Computed values

compound	symmetry	case	experiment	method	remark	result
Cl4 Co1 Cs1	P-1, No. 2	-	-	r2SCAN+rVV10	-	formation energy per atom -1.4 eV atom⁻¹
Nb1 Ti1 Zn1	P6_3/mmc, No. 194	-	-	r²SCAN	-	net magnetic moment μ 0.0 μ_B/atom
Co1 Mg2 Mn3 O8	C2/m, No. 12	-	-	r²SCAN	-	largest atom-resolved magnetic moment 3.28 μ_B; net magnetization 0.63 T; ferromagnetic stabilization energy relative to the lowest competing magnetic order -20 meV per magnetic atom
Gd1 Na1 S4 Si1	P2_12_12_1, No. 19	-	-	r²SCAN	the magnetic order is undecided	net magnetic moment μ 0.0 μ_B/atom
(10-12)-oriented As2 Hg1 O6 surface	P-31m, No. 162	against: water	-	band alignment (HSE06, as a correction to r2SCAN)	-	height of the HSE06 conduction band edge above the water reduction level at pH 7 -1.73 eV; HSE06 driving force for water oxidation at pH 7 3.22 eV; lower of the HSE06 driving forces for hydrogen and oxygen evolution at pH 7 -1.73 eV
LiTaNbO5(OH)	P1	-	-	r2SCAN+rVV10	-	calculated band gap E_g 3.4 eV
Nb9 Ti4	I4/m, No. 87	-	-	r²SCAN	the magnetic order is undecided	net magnetic moment μ 0.2 μ_B/atom
Ag2 O1 Rb6 S1	Fm-3m, No. 225	-	-	HSE	-	calculated minimum direct band gap 1.59 eV
Li1 N2 Ta1	I4_1/amd, No. 141	-	-	GGA-PBE	-	cell volume per atom 10 Å³ per atom
β-tin Ge	I41/amd	-	Ge (Fd-3m): shear modulus 55.3 GPa, Young's modulus 128 GPa; Ge (diamond, Fd-3m): bulk modulus 75 GPa (300 K)	r²SCAN	-	bulk modulus 77 GPa; shear modulus 46 GPa; Young's modulus of elasticity 115 GPa
Ni3Fe2Te2O12	R3	-	-	r²SCAN	-	largest atom-resolved magnetic moment 3.94 μ_B; net magnetization 0.47 T; ferromagnetic stabilization energy relative to the lowest competing magnetic order -86 meV per magnetic atom
La4Y2Pb2C	I4/mmm	-	-	r2SCAN+rVV10	-	net magnetic moment μ 0.0 μ_B/atom
Bi1 La1 Mg1	I4/mmm, No. 139	-	-	r2SCAN+rVV10	-	cell volume per atom 29 Å³ per atom
Ba4 Fe2 Mg2 O11	Amm2, No. 38	-	-	HSE	-	calculated minimum direct band gap 1.11 eV
PaBeGe	P63/mmc	-	-	GGA-PBEsol	-	density ρ 10.00 g cm⁻³; density of states at the Fermi level 1.32 per eV per atom
F5 Hf1 Rb1	P4/mmm, No. 123	-	F5 Hf1 Rb1 (P21/c): volume 14.90 Å³/atom (diffraction)	r²SCAN	-	cell volume per atom 20 Å³ per atom